Simulation summary

ZrMoO$_{5}$ (space group I4mm); LDA (remark: doubtful: it includes the strain energy of another functional's geometry); formation energy -2.7 eV atom⁻¹
Cu3Si (space group Fm-3m); r2SCAN (remark: doubtful: it includes the strain energy of another functional's geometry); formation energy 0.0 eV atom⁻¹ [experimental value: Cu3Si (phase not stated): formation enthalpy -13.6 kJ/mol, or -0.0352 eV/atom]
MnP-type PtSi; PBEsol (remark: doubtful: it includes the strain energy of another functional's geometry); formation energy -0.7 eV atom⁻¹ [experimental value: formation enthalpy -120 kJ/mol (298.15 K)]
LiAg2BN2 (space group I4/mmm); PET-OMat-S (machine-learned potential); formation energy 0.1 eV atom⁻¹
Ag$_{3}$Co$_{3}$Sn$_{2}$ (space group P4mm); AM05 (remark: doubtful: it includes the strain energy of another functional's geometry); formation energy 0.1 eV atom⁻¹
ordered NbAs$_{0.75}$P$_{0.25}$ (space group P1), P1 order with 38% unlike pairs; r2SCAN+D3(BJ)-ATM (remark: doubtful: it includes the strain energy of another functional's geometry); formation energy -0.9 eV atom⁻¹
GeSSe, sheet; RPBE; formation energy -0.1 eV atom⁻¹
SrInGa (space group Pnma); PBE+D3(BJ); formation energy -0.5 eV atom⁻¹
ordered GaTe$_{0.5}$S$_{0.5}$ (space group P4/mmm); PBEsol; formation energy -0.3 eV atom⁻¹
InGaSeTe (space group P4$_{2}$/mcm); PBEsol; formation energy -0.4 eV atom⁻¹
Ba$_{2}$YNi$_{4}$O$_{8}$ (space group Cmmm); PBE; formation energy -1.7 eV atom⁻¹
MgSc6HfO12 (space group C2); SevenNet-l3i5 (machine-learned potential); formation energy -3.3 eV atom⁻¹
B$_{2}$NAs (space group P-6m2); r2SCAN+rVV10; formation energy 0.6 eV atom⁻¹
Cs4CaNi3F12 (space group R-3m); PBE+U; formation energy -2.9 eV atom⁻¹
AgCuNiSn (space group Pmm2); PET-OMat-S (machine-learned potential); formation energy 0.0 eV atom⁻¹
Cs$_{2}$RbBiH$_{6}$ (space group Fm-3m); r2SCAN; formation energy 0.0 eV atom⁻¹
HfTiTe4 (space group Pc); LDA; formation energy -0.6 eV atom⁻¹
Sc$_{3}$InO$_{6}$ (space group Pc); SevenNet-0+D3(BJ) (machine-learned potential); formation energy -3.1 eV atom⁻¹
ordered In$_{0.75}$Ga$_{0.25}$P (space group R3m); PBE; formation energy -0.3 eV atom⁻¹
Ta$_{2}$InSnS$_{4}$ (space group P-6m2); PBE (remark: doubtful: it includes the strain energy of another functional's geometry); formation energy -0.9 eV atom⁻¹
InSbO$_{2}$Se$_{2}$ (space group Cmmm); PBE; formation energy -0.6 eV atom⁻¹
YScGaN3 (space group I4mm); PBE (remark: doubtful: it includes the strain energy of another functional's geometry); formation energy -1.1 eV atom⁻¹
ordered Pd$_{2}$Ge$_{0.5}$Si$_{0.5}$ (space group C2/m); r2SCAN (remark: doubtful: it includes the strain energy of another functional's geometry); formation energy -0.5 eV atom⁻¹
ZrCrS$_{2}$ (space group Pmm2); PBE (remark: not the ground state); formation energy -1.0 eV atom⁻¹